DFT results

## Ag3Ga (Pm-3m)
MS-PBEl results
density of states within about 0.2 eV of the Fermi level: 0.320 states/eV per atom
mean Fermi velocity: 11.20 10⁵ m/s

## BaAg3Ge (I4mm)
HSE06 results
bulk modulus: 52 GPa

## rhombohedral Cd4HgS4Se (R3m, #160)
PBEsol results
formation energy: -0.53 eV/atom

## 3C-SiC (F-43m)
LDA results
volume: 10.3 Å³/atom
lab value: volume = 10.35 Å³/atom (diffraction)

## ScPd2In2 (P-3m1)
PET-OMAD-S (machine-learned potential) results
elastic constant C44: 36.98 GPa
Poisson's ratio (Hill average): 0.320
longitudinal speed of sound in a polycrystal: 4.384 km/s
transverse speed of sound in a polycrystal: 2.255 km/s
elastic Debye temperature: 279.2 K

## cubic TaIrSi (F-43m, #216)
r2SCAN results
formation energy: -0.83 eV/atom

## tetragonal Cu3UO4 (I4/mmm, #139)
PBEsol results
largest spin moment on one atom: 0.896 μB

## Pb3CdSe3Te (R3m)
HSE06 results
formation energy: -0.55 eV/atom

## hexagonal Ti2MoC2Si (P6_3mc, #186)
N12 results
formation energy: -0.74 eV/atom

## hexagonal CuAl2Si (P6_3/mmc, #194)
WC results
density of states within about 0.2 eV of the Fermi level: 0.405 states/eV per atom

## orthorhombic MnNi5 (Cmmm, #65)
r²SCAN+rVV10 results
formation energy: -0.14 eV/atom

## cubic ZrCu2Cd (Fm-3m, #225), at the lattice parameters of ZrCu2Ga
HSE06 results
density of states within about 0.2 eV of the Fermi level: 0.241 states/eV per atom
mean Fermi velocity: 6.935 10⁵ m/s

## MnFePt2Ni4 (C222)
AM05 results
remark: doubtful: it includes the strain energy of another functional's geometry
energy of mixing from FePtNi2 and MnPtNi2 in the I-4m2 structure: -4.245 meV/atom

## cubic Rb2HgTe (Fm-3m, #225)
rSCAN results
computed smallest direct gap: 2.231 eV

## orthorhombic Y2S2Se (Immm, #71)
PET-OMat-S (machine-learned potential) results
volume: 27.8 Å³/atom

## trigonal Sr3OTe2 (P-3m1, #164)
SevenNet-0 (machine-learned potential) results
volume: 30.1 Å³/atom

## orthorhombic Ta2TiW3 (Cmmm, #65)
optB88-vdW results
remark: doubtful: it includes the strain energy of another functional's geometry
formation energy: -0.05 eV/atom

## TiSi2-type RuAl2, uniaxial strain ε = -1.5% along [010]
HSE06 results
computed band gap: 0.58 eV
lab value: unstrained RuAl2 (Fddd): band gap = 0.3 eV (polycrystal, 95% dense, Arrhenius fit of resistivity above 500 K)

## Cd3HgSb4As2P2 (Cm)
AM05 results
volume: 23.7 Å³/atom

## hexagonal VPdSi (P6_3/mmc, #194)
TM results
remark: doubtful: it includes the strain energy of another functional's geometry
formation energy: -0.45 eV/atom

## trigonal HfZrSe2Te2 (P3m1, #156)
optB88-vdW results
density of states within about 0.2 eV of the Fermi level: 0.167 states/eV per atom
shear modulus (Hill average): 18.48 GPa
Young's modulus (Hill average): 46.16 GPa
elastic constant C11: 91.95 GPa
elastic constant C12: 20.78 GPa
elastic constant C13: 11.42 GPa

## PbSiTeO6 (P312)
LDA results
electron effective mass: 0.46 m_e

## orthorhombic CsClF2 (Pnnm, #58)
r²SCAN+D3(BJ)-ATM results
volume: 25.7 Å³/atom

## trigonal BaPb2S3 (P-3m1, #164)
LDA results
formation energy: -1.13 eV/atom